Li2CdGeS4 (Pmn21): theory against experiment

Band gap: calculated: SCAN 2.74 eV; B3LYP 3.57 eV; QSGW with the vertex, on the r²SCAN structure 4.28 eV; PBE0 4.16 eV; r2SCAN 2.83 eV; PBE 2.25 eV; CAM-B3LYP, on the r²SCAN structure 6.20 eV; vdW-DF-cx 2.31 eV; mBJ 3.68 eV; LC-ωPBE, on the r²SCAN structure 8.48 eV; PBEsol 2.28 eV; PBE+D3(BJ)+U 2.39 eV; r²SCANh 3.49 eV; LDA 2.16 eV | lab: 3.15 eV; 3.1 eV (optical gap, at an unstated temperature, by diffuse reflectance); 3.05 eV (powder, diffuse reflectance)
Volume: calculated: PBE0 21.32 Å³/atom; rVV10 21.59 Å³/atom; r2SCAN 21.33 Å³/atom; LDA 20.04 Å³/atom; PBE+D3 20.68 Å³/atom; PBE 21.83 Å³/atom; r²SCAN0 21.1 Å³/atom; AM05 21.29 Å³/atom; vdW-DF-cx 21.18 Å³/atom; HSE06 21.34 Å³/atom; optB88-vdW 21.41 Å³/atom; PBEsol 20.91 Å³/atom; revPBE 22.65 Å³/atom; SevenNet-l3i5 (machine-learned potential) 21.91 Å³/atom | lab: 21.10 Å³/atom (296 K, diffraction)